Calculations on TlCrS2 in R3m with r²SCAN+rVV10 yield an E_f of -0.9 eV per atom. With DFT-r2SCAN, we obtain for Li2ZnGe3 in P3m1 an E_f of -0.2 eV per atom. Calculations on CaCuSi in P-6m2 with r²SCAN+rVV10 yield an E_f of -0.4 eV per atom. With r²SCAN+rVV10, we obtain for Tl2(C3H6)(B12H12) in P3 an E_f of -0.2 eV per atom. With DFT-r2SCAN, we obtain for zinc titanium nitride in Pna21 an E_f of -1.1 eV per atom. With DFT (LDA), we obtain for PbP in P-3m1 an E_f of 0.1 eV per atom. Calculations on In2Al2AsP3 in Pc with DFT-r2SCAN yield an E_f of -0.5 eV per atom. With r²SCAN+rVV10, we obtain for CsGeBrCl2 in Cm an E_f of -1.5 eV per atom. With r²SCAN+rVV10, we obtain for K4BeP2 in R-3m an E_f of -0.5 eV per atom. Calculations on Cs2Nb3Sn5Br in P-3m1 with DFT-r2SCAN yield an E_f of -0.4 eV per atom. With r²SCAN+rVV10, we obtain for CaSnP2S6 in Pc an E_f of -0.8 eV per atom. With DFT-r2SCAN, we obtain for L12 Pd3Sn in Pm-3m an E_f of -0.5 eV per atom. Calculations on Na2PtH6 in Fm-3m with DFT-r2SCAN yield an E_f of -0.4 eV per atom. With r²SCAN+rVV10, we obtain for NaNbS3 in Pna21 an E_f of -1.1 eV per atom. With r²SCAN+U, we obtain for Li3MnOF3 in Pmmn an E_f of -2.8 eV per atom. With r²SCAN+D4, we obtain for antimony(III) oxyfluoride in P21/m an E_f of -1.9 eV per atom. With DFT-r2SCAN, we obtain for Ta6PtSn in Pm-3 an E_f of -0.2 eV per atom. Calculations on LuWSe2Br3 in P3 with r²SCAN+rVV10 yield an E_f of -1.4 eV per atom. Calculations on PtSeO3 in C2/m with r²SCAN+rVV10 yield an E_f of -0.6 eV per atom. In the lab, Ag2CO3 (P21/m) shows a formation enthalpy of -505.8 kJ/mol (powder, 298 K, standard thermochemical value). Calculations on silver carbonate in P21/m with HSE06+D3 yield an E_f of -0.8 eV per atom. Calculations on HgSCN in Pnnm with DFT-r2SCAN yield an E_f of 0.3 eV per atom. With DFT-r2SCAN, we obtain for MgHCl in P4/nmm an E_f of -1.1 eV per atom. With DFT-r2SCAN, we obtain for Y3GaS6 in Cmc21 an E_f of -2.0 eV per atom. With r²SCAN+rVV10, we obtain for Ba2Ga2Se in R-3m an E_f of -1.3 eV per atom.